[rigid-ion Morse (force field)] tetragonal ZnLi6O4 (#137), (001)-plane biaxial strain: +1.5%: volume = 9.2 Å³ per atom
[DFT (PBEsol)] lisitsynite (KBSi2O6), at 4.5 GPa: volume = 11.5 Å³ per atom; vs measured: KBSi2O6 (P212121) at ambient pressure: volume = 12.23 Å³/atom (diffraction)
[PET-OMAD-S (machine-learned potential)] AgAuHgSiSe4 (I-4): volume = 25.0 Å³ per atom
[DFT (PBEsol)] HfZrO4 (P-4m2), at 9 GPa: volume = 10.5 Å³ per atom
[DFT (PBE)] hexagonal LiNaO (#194): volume = 10.9 Å³ per atom
[DFT (PBEsol)] tetragonal ordered Mg0.2Hg0.8S (#119): volume = 24.8 Å³ per atom
[DFT (PBE)] orthorhombic Ni2Sc3GeSi2 (#63): volume = 16.0 Å³ per atom
[DFT (PBEsol)] cubic ordered In0.75Ga0.25N (#215), (001)-plane biaxial strain: +0.75%: volume = 14.5 Å³ per atom
[EAM (force field)] monoclinic Ni8CoFe3 (#10), +0.75% uniaxial strain parallel to [001]: volume = 11.1 Å³ per atom
[SevenNet-l3i5 (machine-learned potential)] orthorhombic CrLaO3 (remark: not the ground state): volume = 12.3 Å³ per atom; vs measured: volume = 11.68 Å³/atom (11 K, diffraction)
[PET-OMat-S (machine-learned potential)] orthorhombic ordered Mg0.5Zn0.5S0.5Se0.5 (#25), -1% uniaxial strain parallel to [001]: volume = 23.3 Å³ per atom
[SevenNet-l3i5+D3(BJ) (machine-learned potential)] rhombohedral Sb2Se3 (R-3m): volume = 25.9 Å³ per atom; vs measured: Sb2Se3 (Pnma): volume = 26.92 Å³/atom (diffraction)
[DFT (LDA)] rhombohedral Cd2PF (#166), at 2.5 GPa (remark: doubtful): volume = 15.2 Å³ per atom
[DFT (PBE)] orthorhombic NbRuO4 (#65): volume = 11.5 Å³ per atom
[PBE+U] hexagonal Ga2Ni3Eu (#191): volume = 15.8 Å³ per atom
[DFT (PBE)] ErPtBi (F-43m): volume = 26.0 Å³ per atom
[DFT (r2SCAN)] tetragonal Sr5Si3 (#140): volume = 32.3 Å³ per atom; vs measured: volume = 32.17 Å³/atom (298 K, diffraction)
[MACE-MPA-0 (machine-learned potential)] tetragonal Al2NiNb (#119), +2% uniaxial strain parallel to [100]: volume = 14.9 Å³ per atom
[SevenNet-0 (machine-learned potential)] LaH3 (Fm-3m): volume = 10.8 Å³ per atom
[DFT (PBE)] trigonal AlW2Ti2C3 (#156), (0001)-plane biaxial strain: +1.5%: volume = 12.3 Å³ per atom
[DFT (PBE)] rhombohedral ordered Al0.75Sc0.125In0.125N (#166): volume = 9.4 Å³ per atom
[PET-OMat-S (machine-learned potential)] BaSrW2O6 (P4/mmm): volume = 14.2 Å³ per atom
[DFT (PBEsol)] rhombohedral Zr3Hf4N7 (#166), -1% uniaxial strain parallel to [0001]: volume = 11.5 Å³ per atom
[GFN1-xTB (tight binding)] monoclinic Ga5InN6 (#8), (001)-plane biaxial strain: +3%: volume = 14.0 Å³ per atom